Calculated properties

Ba2CeO4 (P-62m) / DFT-r2SCAN / computed band gap E$_{g}$: 2.47 eV
Ga4SiSe4 (I-4) / DFT-HSE06 / computed band gap E$_{g}$: 2.31 eV
Li3Ta2NbIr3Ga3 (P3m1) / DFT-HSE06 / computed band gap E$_{g}$: 1.28 eV
orthorhombic Hf$_{4}$Cr$_{3}$Ag$_{2}$Si$_{3}$O$_{24}$ (Pnc2, orthorhombic) / DFT-HSE06 / computed band gap E$_{g}$: 2.76 eV
cubic AlSrBaSbO$_{6}$ (F-43m, cubic) / DFT-r2SCAN / computed band gap E$_{g}$: 2.69 eV
orthorhombic platinum copper germanide (Pt$_{2}$Cu$_{5}$Ge) (Pbam, orthorhombic) / DFT-r2SCAN / computed band gap E$_{g}$: 0.00 eV
trigonal WNa$_{3}$Sb$_{3}$Te$_{2}$O$_{18}$ (P321, trigonal) / DFT-HSE06 / computed band gap E$_{g}$: 4.22 eV
orthorhombic ordered Rb$_{0.5}$Na$_{0.5}$AlBiSb$_{3}$ (Pmn2$_{1}$, orthorhombic) / DFT-HSE06 / computed band gap E$_{g}$: 0.71 eV
trigonal potassium iron platinum oxide (KFePt$_{2}$O$_{6}$) (P-31m, trigonal) / r2SCAN+U / computed band gap E$_{g}$: 2.20 eV
orthorhombic francium lutetium oxide (FrLuO$_{2}$) (Pbca, orthorhombic) / DFT-HSE06 / computed band gap E$_{g}$: 4.29 eV
hexagonal yttrium niobium oxide (YNb$_{3}$O$_{6}$) (P6$_{3}$22, hexagonal) / G0W0 with spin-orbit coupling / computed band gap E$_{g}$: 2.18 eV
Dy6CdTiO12 (Cm) / DFT-HSE06 (remark: 4f levels left out) / computed band gap E$_{g}$: 4.82 eV
MgZnO2 (I41/amd) / DFT-HSE06 / computed band gap E$_{g}$: 3.76 eV; vs experiment: Mg0.5Zn0.5O (alloy): band gap 4.5 eV (film, metastable solid solution)
luzonite-type In$_{0.25}$Ga$_{0.75}$N / r2SCAN+rVV10 / computed band gap E$_{g}$: 1.37 eV; vs experiment: In0.25Ga0.75N (alloy, P63mc): band gap 2.55 eV (film, 105 nm, 295 K, optical transmission)
orthorhombic magnesium zinc sulfide (Mg$_{2}$ZnS$_{3}$) (Cmc2$_{1}$, orthorhombic) / HSEsol / computed band gap E$_{g}$: 4.11 eV
hexagonal beryllium telluride (BeTe) (P6$_{3}$mc, hexagonal) / DFT-HSE06 / computed band gap E$_{g}$: 2.88 eV; vs experiment: BeTe (F-43m): band gap 2.8 eV
monoclinic In$_{3}$AgRbCsTe$_{6}$ (C2/c, monoclinic) / DFT-HSE06 / computed band gap E$_{g}$: 1.86 eV
PbRe2O8 (P-3) / DFT-HSE06 / computed band gap E$_{g}$: 4.89 eV
O3-ScNaO$_{2}$ / DD-r2SCANH / computed band gap E$_{g}$: 7.26 eV
orthorhombic thallium palladium fluoride (TlPdF$_{5}$) (P2$_{1}$2$_{1}$2$_{1}$, orthorhombic) / DFT-r2SCAN / computed band gap E$_{g}$: 1.02 eV
B3N3H2 (Pmmn) / DFT-HSE06 / computed band gap E$_{g}$: 5.47 eV
hexagonal molybdenum disilicide (MoSi$_{2}$) (P6$_{2}$22, hexagonal) / DFT-r2SCAN / computed band gap E$_{g}$: 0.10 eV
KCaVO4 (P-1), no spin / DFT-HSE06 / computed band gap E$_{g}$: 5.69 eV
PbLaBi3Nb2O11Te (C2/m) / DFT-HSE06 / computed band gap E$_{g}$: 0.00 eV